Calculated properties

At the PBEsol level, MnWO4 (P-1) (on the lattice of CuWO4) (remark: doubtful: two programs disagree under PBEsol) shows a net moment of 0.83 μB/atom. According to optB86b-vdW+SOC, paramontroseite VO2 (Pnma) (-2.4% biaxial strain in the (010) plane) has a net moment of 0.33 μB/atom. According to HSE06+D3(BJ), VZnBr4 (No. 12) (at the lattice parameters of VCdBr4) has a net moment of 0.50 μB/atom. According to r2SCAN+rVV10, Mn2CoAl (No. 216) (remark: doubtful: the run may have ended in a false, metastable or unconverged electronic or spin state) has a net moment of 2.00 μB/atom. In experiments on Mn2CoAl (F-43m), the saturation moment per atom is 0.487 μB (inverse Heusler, arc-melted). At the mTASK level, Mn2CoGa (No. 99) shows a net moment of 2.28 μB/atom. In experiments on Mn2CoGa (F-43m), the saturation moment per atom is 0.5125 μB (polycrystal, 5 K, SQUID VSM magnetisation). At the HSE06 level, Fe2Pd4CuPt (Cmmm) shows a net moment of 1.04 μB/atom. According to optB86b-vdW+SOC, ReAg8 (No. 139) (at the lattice parameters of RePt8) has a net moment of 0.07 μB/atom. At the HISS level, MoVSe4 (No. 187) (at the lattice parameters of MoVS4) shows a net moment of 0.17 μB/atom. According to HSE03, PdNi2In (No. 123) (remark: doubtful: it relaxed to a cell whose proportions differ from the given one's by over 8%) has a net moment of 0.40 μB/atom. At the PBEsol level, iron cyanamide (No. 166) shows a net moment of 0.00 μB/atom. At the PBEsol level, NaLa2FeO6 (No. 148) shows a net moment of 0.30 μB/atom. According to LDA, MnGa4 (No. 229) (biaxial ε∥ = +1%, (001) plane) has a net moment of 0.00 μB/atom. According to rSCAN, LaFe2Al (No. 166) has a net moment of 0.96 μB/atom. According to r2SCAN, Fe3GaAl2 (No. 123) (biaxial ε∥ = -2.4%, (001) plane) (remark: doubtful: it relaxed to a cell whose proportions differ from the given one's by over 8%) has a net moment of 1.00 μB/atom. According to PBEsol, TaV2N3 (P4/mmm) (on the lattice of TaNb2N3) has a net moment of 0.16 μB/atom. According to HSE06, IrNi4 (I4/m) has a net moment of 0.87 μB/atom. According to HSE06, Er2PdAg (No. 123) has a net moment of 1.58 μB/atom. According to PBEsol, La2Co4SbAs3 (No. 38) has a net moment of 0.33 μB/atom. At the PBEsol level, Cr2SiMoC4 (No. 156) (at the lattice parameters of Ti2SiMoC4) shows a net moment of 0.50 μB/atom. At the DD-r2SCANH level, V4IBr7 (No. 156) (remark: not the ground state) shows a net moment of 1.00 μB/atom. According to HSE06, ZrRhCo4 (No. 216) has a net moment of 1.16 μB/atom. At the PBEsol+U level, Sr3Co2O6 (No. 139) shows a net moment of 0.36 μB/atom. Measurements on Sr3Co2O6 (R-3c) find a saturation moment per atom of 0.4091 μB (powder, in a saturating field, SQUID magnetometry). At the AM05 level, VMn3Ge2C2 (No. 156) shows a net moment of 0.69 μB/atom. According to HSE06, D03 Fe3Ga (Fm-3m) (at 6 GPa) has a net moment of 2.15 μB/atom. According to TPSSh, KCe2FeO6 (R-3) (remark: doubtful: the run may have ended in a false, metastable or unconverged electronic or spin state) has a net moment of 0.10 μB/atom. At the PBEsol level, MnV4W (No. 216) shows a net moment of 0.28 μB/atom. According to WC, Gd3GaO (Pm-3m) (remark: not the ground state) has a net moment of 4.25 μB/atom. At the LDA+U level, SrMnF6 (R-3m) shows a net moment of 0.38 μB/atom. At the rVV10 level, Mn3Te4 (No. 166) shows a net moment of 1.77 μB/atom. According to WC, NiAu (No. 129) (6 GPa) has a net moment of 0.23 μB/atom. At the AM05 level, MnLi5 (No. 65) (remark: not the ground state) shows a net moment of 0.69 μB/atom. According to rMS-RPBEl, Ni4Cu3 (No. 146) has a net moment of 0.26 μB/atom.